Computed values

## ZrSiO4 (Cmmm)
MACE-MPA-0 (machine-learned potential) results
bulk elastic modulus: 227 GPa
experiment: ZrSiO4 (zircon, tetragonal, I41/amd): bulk modulus 227 GPa (single crystal, high-pressure single-crystal XRD)

## KNiAsO4 (R-3)
r2SCAN results
largest on-site spin moment: 1.690 μ_B
experiment: ordered moment 1.8 μB (for Ni, neutron powder diffraction)

## Hf3Nb3Al6C10 (P3m1), at 10 GPa
PBE results
cell volume per atom: 11 Å³ per atom

## Fe6Co5Ni (Pmmm)
MACE-MPA-0 (machine-learned potential) results
heat of formation: 0.0 eV atom⁻¹

## hcp Mg, (0001) biaxial strain, ε = -2%
PBE results
cell volume per atom: 22 Å³ per atom
experiment: unstrained Mg (P63/mmc): volume 23.24 Å³/atom (diffraction)

## In2SeS (P-6m2)
r2SCAN+D4 results
elastic stiffness constant C13: 11.06 GPa
elastic stiffness constant C33: 30.48 GPa
elastic stiffness constant C44: 8.35 GPa
Poisson's ratio (Voigt–Reuss–Hill average): 0.266

## Zr3Cu4Ga2 (P-62m)
SevenNet-0 (machine-learned potential) results
heat of formation: -0.3 eV atom⁻¹

## K3Li3PAs (R3m)
PET-MAD-S 1.6 (machine-learned potential) results
heat of formation: -0.6 eV atom⁻¹

## MnP-type NiSi (Pnma)
PBEsol results
density of states within about 0.2 eV of the Fermi energy: 0.244 states/eV per atom

## Ti3V3C4Si2 (P3m1)
LDA results
density of states within about 0.4 eV of the Fermi energy: 0.461 states/eV per atom

## B2 WMo (Pm-3m)
PBEsol results
cell volume per atom: 16 Å³ per atom

## KScSn2O6 (Pmm2), (010) biaxial strain, ε = -1.5%
PBE results
cell volume per atom: 14 Å³ per atom